First-principles data

When SnSb2Te4 (R-3m) is calculated with optB86b-vdW, the E_exfol is 25.0 meV/Å², the monolayer ionization potential is 5.03 eV, the total magnetic moment per area of an isolated single layer is 0 μB per nm², the theoretical monolayer E_g,dir − E_g is 0.11 eV and the theoretical band gap increase from bulk to freestanding monolayer is 0.56 eV.
We ran r²SCAN on KCa2Mo2O8(OH)·H2O (Cm) and found that its bulk elastic modulus is 43 GPa.
We ran G0W0 with spin-orbit coupling on Ag2HgSiTe3Se (Cm) and found that its theoretical E_g is 0.9 eV.
When ScNi3Cu2 (P63mc) is calculated with r²SCAN, the formation energy from the elements is -0.2 eV atom⁻¹.
When Li2Cu2Mg2PH4Cl9 (P1) is calculated with r²SCAN, the V/N is 20 Å3/atom.
When Cu4Ga3AlTe8 (P-4) is calculated with r2SCAN+rVV10, the V/N is 27 Å3/atom.
When CoGa5O9 (C2/m) is calculated with HSE, the theoretical smallest direct gap is 4.17 eV.
We ran r2SCAN+rVV10 on AgBi2Te4 (C2/m) and found that its magnetization M is 0.0 μB/atom.
We ran HSE on cubic perovskite AgMgF3 (Pm-3m) and found that its theoretical E_g is 4.2 eV.
When BaAu2O2 (I4_1/amd) is calculated with HSE, the theoretical smallest direct gap is 2.63 eV and the bandgap calculated with spin–orbit coupling (SOC) is 2.08 eV.
When Cs2CuSbSe4 (Fddd) is calculated with HSE, the theoretical smallest direct gap is 1.82 eV and the D_calc is 4.30 g/cm3.
We ran r²SCAN on rocksalt BaO and found that its modulus of rigidity (G) is 37 GPa and its Young's modulus is 96 GPa. Experimentally, BaO (Fm-3m) has a shear modulus of 35.4 GPa.
We ran r²SCAN on the (010) face of Cu11Sb3 (Amm2) and found that its vacuum work function is 4.6 eV.
We ran r²SCAN on Ho5Sc3Ir2Al2 (F-43m) and found that its V/N is 24 Å3/atom.
When the (100) face of Zn2PCl (Pna2_1) is calculated with r²SCAN, the specific surface energy is 0.4 J/m^2.
When Sr6MgFe2WO14 (P4) is calculated with r2SCAN+U, the theoretical E_g is 0.2 eV.
When half-Heusler MgNiSb (F-43m) is calculated with r²SCAN, the magnetization M is 0.0 μB/atom.
We ran r²SCAN on InV2O5 (Cmcm) and found that its modulus of rigidity (G) is 65 GPa and its Young's modulus is 173 GPa.
We ran r²SCAN on ordered Hf0.5Ti0.5N (P6_3/mmc) and found that its modulus of rigidity (G) is 188 GPa and its Young's modulus is 456 GPa.
We ran r2SCAN+U+rVV10 on Cu3Mg(OH)6Cl2 (P-3m1) and found that its V/N is 11 Å3/atom. Experiment gives it a volume of 10.88 Å³/atom (293 K, diffraction).
We ran r²SCAN on Sc3O4F (Pnma) and found that its modulus of rigidity (G) is 59 GPa and its Young's modulus is 157 GPa.
When GaVO4 (P-1) is calculated with r²SCAN, the bulk elastic modulus is 104 GPa.
When Nb3V5O20 (P4) is calculated with r²SCAN, the D_calc is 3.91 g/cm3, the decomposition energy (negative if stable) is 9 meV atom⁻¹ and the energy of cohesion is 6.20 eV atom⁻¹.
We ran r²SCAN on Mn4Sn3 (Pnma) and found that its formation energy from the elements is -0.1 eV atom⁻¹.
We ran r²SCAN on CoNi2 (P63/mmc) and found that its D_calc is 9.20 g/cm3, its decomposition energy (negative if stable) is 26 meV atom⁻¹, its energy of cohesion is 4.67 eV atom⁻¹ and its density of states at the Fermi energy is 1.10 per eV per atom.
We ran r²SCAN on the (120) face of Pb3Hf2O10 (Pca2_1) and found that its specific surface energy is 1.3 J/m^2.
We ran r²SCAN on the (110) surface of Cu28SiO4 (P-43m) and found that its specific surface energy is 1.4 J/m^2.
We ran r²SCAN on ordered In0.25Al0.75N (Pmn2_1) and found that its bulk elastic modulus is 191 GPa.
We ran r2SCAN+U on La6W7O30 (R-3) and found that its formation energy from the elements is -2.9 eV atom⁻¹.
We ran HSE on Ba3Si2Te6 (R-3c) and found that its formation energy from the elements is -1.2 eV atom⁻¹.
When LaPdSbO (P4/nmm) is calculated with r²SCAN, the D_calc is 7.71 g/cm3, the decomposition energy (negative if stable) is 22 meV atom⁻¹, the energy of cohesion is 5.35 eV atom⁻¹ and the density of states at the Fermi energy is 0.43 per eV per atom.
We ran r²SCAN on ordered ZrSe1.5S1.5 (P2_1/m) and found that its D_calc is 4.58 g/cm3, its decomposition energy (negative if stable) is 24 meV atom⁻¹ and its energy of cohesion is 4.79 eV atom⁻¹.